First-principles data

At the HSE level, scheelite-type rubidium pertechnetate shows a total magnetic moment per atom of 0.00 μB per atom.

According to HSE, SrCdO2 in Pnma (carriers: electrons) has a HSE06 minimum same-k energy spacing from the lowest conduction band to the next near the conduction band minimum (up to 5 eV) of 1.49 eV.

At the GGA-PBEsol level, tetragonal Zn2SeS in P-4m2 shows a formation enthalpy of -0.74 eV per atom.

According to RPBE, an orthorhombic Y2GaAs(010) slab in Cmcm has an adsorption energy of atomic oxygen at the GGA-RPBE level of -1.62 eV.

According to HSE06, as a correction to r2SCAN+rVV10, the (001) surface of In2Te5 in Cc has an ionization energy I from DFT-HSE06 of 5.16 eV and an electron affinity χ calculated with HSE06 of 3.74 eV.

At the HSE level, tetragonal AgCuCdSiTe4 in I-4 shows a calculated lowest direct bandgap of 1.49 eV, a calculated band gap with SOC of 1.28 eV, a density of 5.70 g/cm³ and an energy relative to competing phases of -5 meV per atom.

According to r²SCAN, a n = 3 Ruddlesden-Popper Ca4Ti3O10(010) slab has a surface energy per unit area of 1.06 J/m^2.

At the r2SCAN+rVV10 level, hexagonal HfCo3B2 in P6/mmm shows a cell volume per atom of 10.0 Å^3/atom. When it is measured, the volume is 10.27 Å³/atom (diffraction).

According to the study of adsorption in HSE06+D4 (starting from r2SCAN's structures), an orthorhombic MgNb2O4(010) slab in Pbcm (remark: at this coverage) has an energy of adsorption of hydrogen from D4-corrected HSE06 of -0.34 eV.

At the r²SCAN level, an orthorhombic Sr2CuGeSi2(010) slab in Fmmm shows a workfunction of 2.23 eV.

According to a hydrogen-like model (on r2SCAN's band mass), Li replacing Mg in tetragonal MgHfN2 in I41/amd (remark: a hydrogen-like estimate) has a depth of the defect's deepest level from the nearer band edge of 0.00 eV and an acceptor ionization energy ΔEA from the valence band edge of 0.00 eV.

According to r²SCAN, an orthorhombic MgHf3N(010) slab in Cmcm has a surface energy per unit area of 1.45 J/m^2.